First-principles data

formula	space group	case	functional	result	lab value
VMoN2	P4/mmm	on the lattice of TiMoN2	PBE	magnetization M 0.1 Bohr magnetons per atom	-
BiCrO3	No. 155	-	r2SCAN	formation energy from the elements -1.6 eV/atom	-
TaGeSi	I4mm	-	PET-OMat-S (machine-learned potential)	atomic volume 16 Å³ per atom	-
ordered Sn0.25Si0.75	No. 115	-	PBE	lattice constant a 4.061 Å; c 5.790 Å; crystal density 3.530 g/cm3; mean NN distance 2.454 Å; minimum first-shell distance around Si 2.411 Å; maximum first-shell Si–neighbour separation r_max 2.581 Å	-
AlB3N4	Imm2	-	PBE+D3(BJ)	lattice constant a 2.639 Å; length of lattice vector b 12.71 Å; c 4.706 Å; crystal density 2.428 g/cm3; mean NN distance 1.499 Å; minimum first-shell distance around Al 1.660 Å	-
Ti3TaNb2C6	No. 10	+4.5% shear strain between [100] and [001]	PET-OMat-S (machine-learned potential)	E_strain 13.02 meV per atom; shear stress τ 8.533 GPa	-
HfSiO4	No. 164	-	SevenNet-l3i5 (machine-learned potential)	atomic volume 23 Å³ per atom	HfSiO4 (I41/amd): volume = 10.73 Å³/atom (diffraction)
Hg4S2SeTe	No. 156	P3m1 order with 40% unlike pairs	PBE	E − E(P3m1 order, 20% unlike pairs) 0.273 meV per atom	-
Si2GeSn	Cm	+5.4% shear strain between [010] and [100]	PET-OMat-S (machine-learned potential)	E_strain 7.441 meV per atom; shear stress τ 1.784 GPa	-
wurtzite GaN	-	+4.5% biaxial strain in the (0001) plane	GFN1-xTB (tight binding)	E_strain 31.77 meV per atom; average in-plane stress (tensile positive) 8.030 GPa	-
T-La2CuO4	No. 139	+3% biaxial strain in the (001) plane	PBE	E_strain 15.67 meV per atom; average in-plane stress (tensile positive) 5.885 GPa	-
hcp Ni	-	at 4.5 GPa	SevenNet-0 (machine-learned potential)	atomic volume 11 Å³ per atom	Ni (Fm-3m) at ambient pressure: volume = 10.94 Å³/atom (diffraction)
NaCl-type RbH	-	-	PBEsol	atomic volume 26 Å³ per atom	volume = 27.35 Å³/atom (298 K, diffraction)
TiMoN2	No. 187	-	LAK	N(E) within ~0.2 eV of EF 0.569 states/eV per atom; Fermi-surface average of vF 2.446 10⁵ m/s	-
Mn3Ni3Sn2	No. 6	-	MACE-MPA-0 (machine-learned potential)	Hill shear modulus 46.45 GPa; polycrystalline Young's modulus (Hill) 121.5 GPa; ν_VRH 0.308; speed of sound (longitudinal, polycrystalline) 4.454 km/s; transverse wave speed cT in a polycrystalline solid 2.348 km/s; Debye temperature from elastic constants 322.4 K	-
Ba2ZrTiO6	No. 123	+2% uniaxial strain along [110]	PBEsol	lattice constant a 5.801 Å; c 4.084 Å; crystal density 6.160 g/cm3; mean NN distance 2.181 Å; minimum first-shell distance around Ti 1.962 Å; maximum first-shell Ti–neighbour separation r_max 2.042 Å	-